Simulation summary

Calculations on Al4CoMn4Ni7 (#215) with PBEsol yield an average DOS within approximately ±0.4 eV of the Fermi level of 0.652 states/eV per atom, a spin polarization near EF of -21.92 % and a maximum spin magnetic moment on a single atom of 3.188 Bohr magnetons.

Calculations on F14N2Pd (#87) ((001) in-plane biaxial strain of +4.5%) with HSE06+D3 yield a lattice parameter a of 7.220 Å, a lattice constant c of 8.788 Å, a crystal density of 2.903 g cm⁻³, a mean NN distance of 1.558 Å, a d_min(Pd–first shell) of 1.908 Å and a distance from Pd to its farthest first-shell neighbor of 1.915 Å.

Calculations on MoN3TaW (#146) (uniaxial [0001] strain of +0.75%) with r2SCAN yield an average DOS within approximately ±0.4 eV of the Fermi level of 0.414 states/eV per atom, a total energy per atom referenced to zero strain of 1.167 meV per atom and an applied uniaxial stress (σ > 0 for tension) of 5.027 GPa.

With PBEsol, we obtain for Cu3NiTi2 (#65) a mean atomic volume of 12.7 Å^3/atom.

Calculations on C14H8N2 (P21) with PET-MAD-S 1.6+D3(BJ) (machine-learned potential) yield a mean atomic volume of 10.4 Å^3/atom. In experiments on it, the volume is 10.79 Å³/atom (173 K, diffraction).

Calculations on Al2LaLuO6 (#123) with SevenNet-l3i5 (machine-learned potential) yield a mean atomic volume of 10.5 Å^3/atom.

With MS0, we obtain for uranium antimonide (#194) (NiAs-type input structure) a mean atomic volume of 27.9 Å^3/atom. Measurements on USb (Fm-3m) find a volume of 29.45 Å³/atom (diffraction).

Calculations on niobium dioxide (#141) with r2SCAN yield a crystal density of 5.851 g cm⁻³, a mean NN distance of 2.007 Å, a lattice parameter a of 4.014 Å, a lattice constant c of 8.802 Å and a smallest separation between any niobium atom and another atom of 2.007 Å. In the lab, NbO2 (I41/a) shows a density of 5.9 g/cm³ (X-ray).

Calculations on Zr2GeSb3 (P-4m2) with r2SCAN yield an average DOS within approximately ±0.2 eV of the Fermi level of 0.327 states/eV per atom.

With MS-B86bl, we obtain for Co10CuPd (#8) (remark: doubtful: it includes the strain energy of another functional's geometry) a formation energy from the elements of 0.05 eV atom⁻¹.

With r2SCAN, we obtain for Au2IrSc4Zn (#166) (at the lattice parameters of Sc4IrCu2Zn) a mean NN distance of 2.763 Å and an average nearest-neighbor distance at the 14-coordinate Au site of 3.011 Å.

Calculations on antiperovskite OSnSr3 (#221) ((001) in-plane biaxial strain of -2%) with r2SCAN yield a mean atomic volume of 26.6 Å^3/atom.

Calculations on Nb2Sb4Si4TaW (#107) with r2SCAN+SOC yield a formation energy from the elements of -0.28 eV atom⁻¹.

Calculations on CCoReSi2Y2 (#8) with PBEsol yield a mean atomic volume of 15.9 Å^3/atom.

Calculations on AgAu15Sn4 (#123) with HISS yield an average DOS within approximately ±0.4 eV of the Fermi level of 0.271 states/eV per atom.

Calculations on aluminum nitride (shear strain of +3% between the [1-100] and [11-20] directions) with r2SCAN yield a total energy per atom referenced to zero strain of 3.948 meV per atom and a stress in shear of 4.051 GPa.